Computed values

Compound, Space group, System, Method, Remark, Result, expt.
monoclinic Ag3In3SbSn, Pm, +2.4% biaxial strain in the (010) plane, DFT-r2SCAN, -, lattice constant a 5.802 Å; lattice constant b 4.373 Å; lattice constant c 7.618 Å; density 7.806 g/cm³; mean distance to the nearest neighbour 2.848 Å; shortest distance from Sb to its first shell of neighbours 2.871 Å, -
Sn3GeS2Se6, P-3m1, "+1.6% biaxial strain in the (0001) plane, other dimensions held", PBE+D3(BJ), -, "energy relative to the unstrained cell 5.130 meV/atom; mean in-plane stress, positive in tension 2.120 GPa", -
tetragonal Ga2LaO6Y, I-42m, -, r2SCAN+rVV10, -, calculated band gap 4.11 eV, -
monoclinic CoLi7Mn4O12, C2, -1% biaxial strain in the (001) plane, DFT-PBEsol, not the ground state, calculated band gap 0.00 eV, -
NbWO4, I-4m2, +0.75% uniaxial strain along [100], DFT (LDA), -, "density of states within about 0.2 eV of the Fermi level 0.228 states/eV per atom; energy relative to the unstrained cell 1.395 meV/atom; uniaxial stress, positive in tension 5.649 GPa", -
chalcopyrite copper gallium sulfide, I-42d, +1.2% biaxial strain in the (100) plane, CHGNet 0.3.0 (machine-learned potential), -, volume 19.1 Å³ per atom, unstrained CuGaS2 (I-42d): volume = 18.72 Å³/atom (diffraction)
rhombohedral N3VW2, R32, +2.4% biaxial strain in the (0001) plane, DFT (LDA), -, lattice constant a 4.977 Å; lattice constant c 16.37 Å; density 13.07 g/cm³; mean distance to the nearest neighbour 2.129 Å; shortest distance from V to its first shell of neighbours 2.121 Å; longest distance from V to its first shell of neighbours 2.135 Å, -
cubic Au3Cd, Pm-3m, -, DFT-PBEsol, -, density of states within about 0.2 eV of the Fermi level 0.311 states/eV per atom, -